## MnInGaO4 (R3m, no. 160)
r²SCAN results
remark: not the ground state
density of states N(E) averaged over approximately E_F ± 0.2 eV: 0.062 states/eV per atom
spin polarization near the Fermi level: 75.33 %
maximum atom-resolved spin moment: 4.008 Bohr magnetons

## alpha-Sn (Fd-3m)
GGA-PBEsol results
density of states N(E) averaged over approximately E_F ± 0.2 eV: 0.069 states/eV per atom
G_H: 22.06 GPa
Young's modulus (Voigt–Reuss–Hill average): 56.31 GPa
single-crystal elastic constant C11: 62.41 GPa
single-crystal elastic constant C12: 31.74 GPa
single-crystal elastic constant C44: 28.15 GPa
expt.: C11 = 69 GPa (gray tin, 300 K), C12 = 29.3 GPa (inelastic neutron scattering), C44 = 36.2 GPa (gray tin, 300 K); Sn (I41/amd): shear modulus = 19 GPa (single crystal); Sn (body-centred tetragonal, I41/amd): Young's modulus = 55 GPa